Simulation summary

According to PET-OMAD-S (machine-learned potential), orthorhombic MgZn₂S₃ in Pmn2₁, orthorhombic has a formation enthalpy of -1.02 eV per atom.
According to MACE-MPA-0 (machine-learned potential), rhombohedral PbSiCTe in R3m, rhombohedral (remark: doubtful: it includes the strain energy of another functional's geometry) has a formation enthalpy of 0.51 eV per atom.
As measured, BaTiO3 (P4mm) has a formation enthalpy of -1660 kJ/mol, or -3.441 eV/atom (298 K, Barin's thermochemical tables). At the MACE-MPA-0 (machine-learned potential) level, cubic barium titanium oxide shows a formation enthalpy of -3.22 eV per atom.
At the LDA level, rhombohedral bismuth antimonide in R3m, rhombohedral shows a formation enthalpy of -0.01 eV per atom.